DFT results

Compound, Symmetry, Case, Method, Remark, Result, lab value
Co2Mo, Fd-3m, -, DFT-PBE, -, density 9.786 g/cm³; mean distance to the nearest neighbour 2.476 Å; lattice constant a 6.621 Å; mean distance from the Mo site to its 16 nearest neighbours 2.775 Å, -
V2Ba4O7, P21/c, -, DFT-r2SCAN, -, net moment 0.00 μB/atom, -
GaCuNiCo, F-43m, -, DFT-PBEsol, -, density of states within about 0.2 eV of the Fermi level 1.213 states/eV per atom; mean Fermi velocity 2.294 10⁵ m/s; spin polarisation near the Fermi level -58.64 %; largest spin moment on one atom 0.840 μB, -
ordered WS1.5Se0.5, Pmm2, -, DFT (LDA), doubtful: it includes the strain energy of another functional's geometry, energy relative to the Pmn21 order 1.437 meV/atom, -
PbCsI3, Pm-3m, on the lattice of RbPbI3, HSE06@PBE, -, computed band gap 1.55 eV, -
CrAg5Si2O8, C2, -, PBE+U, -, energy of formation -1.58 eV/atom, -
2H-WSe2, P63/mmc, -2.25% biaxial strain in the (0001) plane, HSE06@PBE, -, computed smallest direct gap 2.246 eV, "unstrained WSe2 (2H, P63/mmc): smallest direct gap 1.71 eV (77 K, A exciton transition energy, exciton binding not added)"
TaNbC2, R-3m, +2.25% biaxial strain in the (0001) plane, rSCAN, -, density of states within about 0.2 eV of the Fermi level 0.325 states/eV per atom; mean Fermi velocity 7.781 10⁵ m/s, -
MoTa2VSi8, P4/mmm, -, DFT (LDA), -, energy of formation -0.50 eV/atom, -
SnHgCu2Se4, I-4, +2% biaxial strain in the (001) plane, SevenNet-l3i5 (machine-learned potential), -, "energy relative to the unstrained cell 2.899 meV/atom; mean in-plane stress, positive in tension 0.897 GPa", -
GeSc2Te4, I-4m2, +1.6% biaxial strain in the (001) plane, DFT-PBEsol, -, lattice constant a 5.925 Å; lattice constant c 11.50 Å; density 5.537 g/cm³; mean distance to the nearest neighbour 2.872 Å; shortest distance from Sc to its first shell of neighbours 2.840 Å; longest distance from Sc to its first shell of neighbours 2.963 Å, -
AlNb6Sb, Pm-3, +0.5% uniaxial strain along [111], PET-MAD-S 1.6 (machine-learned potential), -, "energy relative to the unstrained cell 0.179 meV/atom; uniaxial stress, positive in tension 0.701 GPa", -
CoIrRuW, Pmmm, on the lattice of NbRuIrCo, DFT-PBEsol, -, density of states within about 0.2 eV of the Fermi level 0.544 states/eV per atom; mean Fermi velocity 4.591 10⁵ m/s; largest spin moment on one atom 0.000 μB, -
Ti2BiKO6, Pmm2, -, MACE-MPA-0 (machine-learned potential), -, volume 14.1 Å³/atom, -
InB5N6, P-62m, at 6 GPa, rev-vdW-DF2, -, mean electron mass 0.28 m_e, -
ZrHfSr2O6, P4/mmm, -, DFT-PBEsol, -, volume 13.9 Å³/atom, -
WTaC2, P3m1, -2.4% uniaxial strain along [1-100], DFT-PBE, -, lattice constant a 3.252 Å; lattice constant c 5.801 Å; density 12.00 g/cm³; mean distance to the nearest neighbour 2.039 Å; shortest distance from C to its first shell of neighbours 2.006 Å; longest distance from C to its first shell of neighbours 2.089 Å, -
SnYSbS4, -, "sheet, on the lattice of ScSnSbS4", HSEsol, doubtful, ionization energy 5.72 eV, -
Sn4AuFe6, R-3m, -, DFT-PBEsol, -, density of states within about 0.4 eV of the Fermi level 0.674 states/eV per atom; spin polarisation near the Fermi level -32.29 %; largest spin moment on one atom 2.168 μB, -
NaPt2S3, R-3m, -, DFT-PBEsol, -, computed band gap 0.99 eV, -
SnBa2GeTe4, -, sheet, vdW-DF-cx, doubtful, ionization energy 3.38 eV, -
Pb2SiN2Cl2, C2/m, at 2 GPa, rVV10, -, lattice constant a 11.14 Å; lattice constant b 3.829 Å; lattice constant c 7.042 Å; density 6.110 g/cm³; mean distance to the nearest neighbour 2.215 Å; shortest distance from N to its first shell of neighbours 1.642 Å, -
Al2Ti5C3 MAX phase, -, "+2% uniaxial strain along [1-100], other dimensions held", DFT-PBEsol, -, "density of states within about 0.2 eV of the Fermi level 0.313 states/eV per atom; energy relative to the unstrained cell 5.315 meV/atom; uniaxial stress, positive in tension 6.616 GPa", -
Zn7S4Se3, R3m, -1.2% biaxial strain in the (0001) plane, DFT-PBEsol, -, lattice constant a 3.827 Å; lattice constant c 66.99 Å; density 4.824 g/cm³; mean distance to the nearest neighbour 2.347 Å; shortest distance from Se to its first shell of neighbours 2.393 Å; longest distance from Se to its first shell of neighbours 2.437 Å, -
alpha-quartz SiO2, P3221, -, BKS (force field), without LO-TO splitting, top optical phonon 1228 cm-1, "highest zone-centre phonon 1157 cm⁻¹ (1.5 K, infrared reflectivity fit)"
ClF3, Cmc21, -, rev-vdW-DF2, doubtful, lattice constant a 5.381 Å; lattice constant b 7.304 Å, -
GeSi2, I-4m2, -2% uniaxial strain along [001], HSE06@PBE, -, computed band gap 0.81 eV, -
Al2Ga6P7As, P3m1, +1.5% biaxial strain in the (0001) plane, DFT-PBEsol, -, "hole mass (harmonic mean over directions) 0.305 m_e; energy relative to the unstrained cell 5.165 meV/atom; mean in-plane stress, positive in tension 2.747 GPa", -
NbHf5N6, C2/m, +1.5% biaxial strain in the (001) plane, DFT-PBE, -, longest distance from Nb to its first shell of neighbours 2.347 Å; strain normal to the (001) plane -1.140 %, -
TiFe3N, Pm-3m, -, WC, -, computed band gap 0.00 eV, -
AlSbO4, P3121, at 1.5 GPa, r2SCAN+D3(BJ), -, computed smallest direct gap 3.234 eV, -
V3NiCu2O8, C2/m, -, PBE+U, -, lattice constant a 10.28 Å; lattice constant b 6.038 Å; lattice constant c 6.075 Å; β of the conventional cell 126.1 °, -